First-principles data

- scheelite-type PbWO4, Cl-on-O substitution, sublattice concentration 1/16: r²SCAN+rVV10 cell spin magnetic moment 1 μB, largest local magnetic moment (spin contribution) 0.311 μB
- o-HfO2 (No. 29), (100)-oriented surface, film thickness 7.8 Å: PBEsol ionization potential (IP) 7.24 eV
- CdSe, (10-10)-oriented film, ~8 Å thick: SCAN CBM depth below vacuum 4.35 eV
- tetragonal BaCaPd4As4 (No. 139): r²SCAN calculated VBM–CBM gap 0.00 eV
- rhombohedral SnZnSe2 (No. 160), 2D form, 1L nanosheet: PBE+D3(BJ) cleavage energy E_cl 0.36 J/m2
- monoclinic NaOH, neutral O vacancy defect, 24 atoms/cell: r²SCAN calculated largest eigenvalue gap in the neighborhood of the Fermi level 4.058 eV, calculated gap between the highest occupied and lowest unoccupied levels 4.058 eV
- β-Si3N4 (P63/m), (0001) surface, 7.3 Å film: BLYP ionization potential (IP) 5.43 eV
- rhombohedral HfNbCN (No. 160), Bi-on-Nb substitution, sublattice concentration 1/7: PET-OMat-S (machine-learned potential) substitution energy E_sub 5.81 eV
- rhombohedral VAlO3 (No. 148), (0001)-oriented surface, film thickness 18.2 Å: r²SCAN work function φ 3.52 eV
- cubic RuNiAl2 (No. 225), Mn-on-Ni substitution, sublattice concentration 1/8: PBE (remark: doubtful) electron spin polarization in an energy window around E_F -12.74 %, cell spin magnetic moment 0.236 μB, largest local magnetic moment (spin contribution) 0.423 μB
- cubic CdO (No. 216): PBE+D3 cell volume per atom 16.9 A^3/atom [experiment: CdO (Fm-3m): volume = 12.94 Å³/atom (diffraction)]
- rhombohedral CoAl3 (No. 166): PBEsol heat of formation -0.15 eV per atom [experiment: CoAl3 (phase not stated): formation enthalpy = -36.4 kcal/mol, or -0.395 eV/atom (298 K)]
- MgB2Si2 (P21/c), neutral Si-on-Mg antisite, 30-atom cell, from the pure elements: rSCAN (remark: doubtful: it includes the strain energy of another functional's geometry) E_form 1.18 eV
- tetragonal CdB2H8 (No. 102): r²SCAN density 2.266 g cm⁻³, average nearest-neighbour interatomic distance 1.296 Å, lattice constant a 6.008 Å, lattice constant c 5.770 Å, average distance from Cd to its 12 nearest neighbors 2.336 Å [experiment: a = 5.64, c = 6.33 Å (powder X-ray diffraction)]
- trigonal AlSb (No. 156), Sn-on-Al substitution, sublattice concentration 1/18: MACE-MPA-0 (machine-learned potential) substitution energy E_sub 0.53 eV
- tetragonal Ba4In2S5Te2 (No. 127), (100)-oriented surface, film thickness 8.5 Å: PBE calculated direct band gap 2.078 eV
- trigonal Li5Al4 (No. 164), (10-10)-oriented surface, film thickness 7.7 Å: PBEsol average nearest-neighbour interatomic distance 2.685 Å, distance between the top and bottom atomic planes of the slab 6.463 Å, separation of the closest pair of atoms 2.653 Å
- hexagonal YSeH (No. 187), (11-20)-oriented surface, film thickness 9.5 Å: PW91 surface formation energy 1.03 J/m2
- tetragonal LuScAu2Sn2 (No. 115): PBE maximum phonon frequency at Γ (simulation cell) 209.5 cm^-1, alloy formation enthalpy from the F-43m parent compounds ScAuSn and LuAuSn 3.177 meV atom⁻¹
- Co2NiPtB2 (Fmm2): PBE (remark: doubtful: the average over energy may be far from the value at the Fermi level itself, and can even change the other way) D(E) averaged from about 0.4 eV below to about 0.4 eV above E_F 0.855 states/eV per atom, electron spin polarization in an energy window around E_F -32.34 %
- orthorhombic Fe3Co2Ni (No. 65), (100)-oriented surface, film thickness 5.8 Å: PBE calculated VBM–CBM gap 0.00 eV
- alpha-Bi2O3, (100)-oriented surface, film thickness 10.8 Å: LDA (remark: doubtful: it includes the strain energy of another functional's geometry) surface formation energy 0.78 J/m2
- tetragonal Na4SnS4 (No. 114), (001)-oriented surface, film thickness 3.5 Å: r²SCAN ionization potential (IP) 5.89 eV
- orthorhombic Si2C (No. 20), (010)-oriented surface, film thickness 7.3 Å: PBEsol (remark: doubtful: the cells may differ in a second way, such as a distortion that only some of them made, so their differences needn't come from the stated change) D(E) averaged from about 0.2 eV below to about 0.2 eV above E_F 0.226 states/eV per atom
- ZrTi3N4 (Pm-3m): LAK D(E) averaged from about 0.4 eV below to about 0.4 eV above E_F 0.421 states/eV per atom
- InGaSe2 (P3m1), sheet, 1 layer: PBE+D3(BJ) cleavage energy E_cl 0.31 J/m2
- tetragonal NbAs (No. 109), (100)-oriented surface, film thickness 6.9 Å: HSEsol calculated VBM–CBM gap 0.00 eV [experiment: bulk NbAs (I41md): band gap = 0 eV (metallic, no gap)]
- CdAlGaSe4 (C2): r²SCAN alloy formation enthalpy from the I-4 parent compounds CdGa2Se4 and CdAl2Se4 0.975 meV atom⁻¹
- SiO2 (C2), N substituting for O (site 5 of 5), 12.5% N: r²SCAN cell spin magnetic moment 1 μB
- Pb2GeSi3C3Sn3 (Cm): SevenNet-0 (machine-learned potential) heat of formation 0.53 eV per atom
- trigonal In6P3SbAs2 (No. 157): GFN1-xTB (tight binding) S-wave velocity of the polycrystalline material 1.843 km s⁻¹, Debye temperature from elastic constants 203.3 K
- monoclinic BiSb3SeTe5 (No. 8), (010)-oriented surface, film thickness 4.3 Å: PET-OMat-S (machine-learned potential) surface formation energy 0.14 J/m2